DFT results

K4H2ClBr [P2/m] by LDA → CBM effective mass 0.46 m_e
tetragonal Ti<sub>2</sub>N<sub>2</sub>S [I4/mmm] by PBEsol (remark: doubtful: the gap is so narrow that the bands may be crossed or inverted) → calculated band gap 0.13 eV
monoclinic AlGa<sub>3</sub>SeS<sub>5</sub> [Cm] by HSE06 → calculated band gap 1.99 eV
tetragonal Li<sub>2</sub>SiN<sub>2</sub> [I4/mmm] by PET-OMat-S (machine-learned potential) → C11 74.01 GPa, C12 16.34 GPa, C13 35.75 GPa, C33 148.7 GPa, C44 -5.64 GPa
BaSn2F6 [Immm] by HSE06 → calculated direct band gap 4.908 eV
orthorhombic Co<sub>2</sub>V<sub>3</sub>Zr [Fmm2] by PBEsol → mean density of states in a window of roughly ±0.4 eV centred on E<sub>F</sub> 1.216 states/eV per atom, Hill-averaged shear modulus G<sub>H</sub> 45.02 GPa, Young's modulus (Voigt–Reuss–Hill average) 125.2 GPa, highest phonon frequency at q = 0 for the cell used in the calculation 331.4 cm⁻¹, isotropic Poisson ratio (VRH) 0.391, longitudinal wave speed c<sub>L</sub> in a polycrystal 5.814 km/s
orthorhombic aluminum niobate [Cmmm], +2% (100) biaxial strain by r2SCAN → calculated band gap 1.96 eV
cubic RhPdMnHf [F-43m] by r2SCAN → minimum optical phonon frequency ω<sub>min</sub> at the Γ point (imaginary modes negative) 127.6 cm⁻¹
rhombohedral SnSrSe<sub>2</sub> [R-3m] by HSE06 → calculated band gap 1.59 eV
rhombohedral nickel(II) oxide [R-3m], -1% [1-100] uniaxial strain by mBEEF → volume 9.1 Å3/atom [measured: unstrained NiO (Fm-3m): volume 9.11 Å³/atom (diffraction)]
tetragonal Al<sub>3</sub>BN<sub>2</sub>P<sub>2</sub> [P-4m2], at 4 GPa by PBEsol → volume 12.5 Å3/atom
PbGe2SeTe2 [P3m1] by vdW-DF2 → calculated direct band gap 1.129 eV
rhombohedral TiSeHI [R3m] by HSE06+D3 (remark: without LO-TO splitting) → ω<sub>max</sub>(Γ) 946 cm⁻¹
rhombohedral Cd<sub>3</sub>SnSeTe<sub>3</sub> [R3m], using the SnGe<sub>3</sub>SeTe<sub>3</sub> cell parameters by HSE06 → calculated band gap 0.00 eV
tetragonal gallium vanadate [I-4] by PBEsol → calculated band gap 3.42 eV
tetragonal VTaSi<sub>2</sub>P<sub>2</sub> [P4mm] by HSE06 → mean density of states in a window of roughly ±0.4 eV centred on E<sub>F</sub> 0.165 states/eV per atom, highest phonon frequency at q = 0 for the cell used in the calculation 567.1 cm⁻¹
KScTe2 [P63/mmc] by MACE-MPA-0 (machine-learned potential) → ΔE<sub>f</sub> -1.28 eV/atom
Sc2CuAl [P4/mmm] by vdW-DF2 → mean density of states in a window of roughly ±0.2 eV centred on E<sub>F</sub> 0.748 states/eV per atom, average Fermi velocity 2.913 10⁵ m/s
Cd3AsBr2Cl [Pm], on the lattice of Cd3SbBr2Cl by PBEsol → calculated direct band gap 0.770 eV
cubic Co<sub>4</sub>RhTa [F-43m] by PBEsol (remark: without LO-TO splitting) → ω<sub>max</sub>(Γ) 387 cm⁻¹
tetragonal Al<sub>2</sub>Pt<sub>2</sub>VTa [P-4m2] by LDA → volume 17.0 Å3/atom
AlGa3CO4 [Cc] by r2SCAN → CBM effective mass 0.32 m_e
SrS4 [P2/m] by TM (remark: doubtful) → mean density of states in a window of roughly ±0.2 eV centred on E<sub>F</sub> 0.450 states/eV per atom
tetragonal Ga<sub>2</sub>AlP<sub>2</sub>Bi [I-4m2] by evGW0@r2SCAN → calculated band gap 0.74 eV
IrCu2Zn [I4/mmm], on the lattice of IrRh2Zn by LAK → mean density of states in a window of roughly ±0.2 eV centred on E<sub>F</sub> 0.583 states/eV per atom, average Fermi velocity 4.189 10⁵ m/s
tetragonal Mo<sub>2</sub>ZrHfSi<sub>2</sub> [I4mm] by MS0 (remark: doubtful: it includes the strain energy of another functional's geometry) → ΔE<sub>f</sub> -0.53 eV/atom
orthorhombic CuSrBaAs<sub>2</sub> [Cmc2<sub>1</sub>] by PET-MAD-S 1.6 (machine-learned potential) (remark: doubtful: it relaxed to a cell whose proportions differ from the given one's by over 8%; without LO-TO splitting) → ω<sub>max</sub>(Γ) 211 cm⁻¹
ScTiNi4 [F-43m] by PBEsol → volume 12.6 Å3/atom
trigonal SnTl<sub>2</sub>STe<sub>2</sub> [P3m1] by PET-OMAD-S (machine-learned potential) → volume 28.6 Å3/atom
rhombohedral AlScPAs [R3m], +1% (11-20) biaxial strain by r2SCAN (remark: without LO-TO splitting) → ω<sub>max</sub>(Γ) 415 cm⁻¹
monoclinic Pb<sub>4</sub>Se<sub>2</sub>STe [Cm], +1% [001] uniaxial strain by PET-MAD-S 1.6 (machine-learned potential) (remark: without LO-TO splitting) → ω<sub>max</sub>(Γ) 169 cm⁻¹
rhombohedral Zn<sub>3</sub>Hg<sub>2</sub>S<sub>5</sub> [R3m], -1% [11-20] uniaxial strain by Stillinger-Weber (force field) (remark: without LO-TO splitting) → ω<sub>max</sub>(Γ) 456 cm⁻¹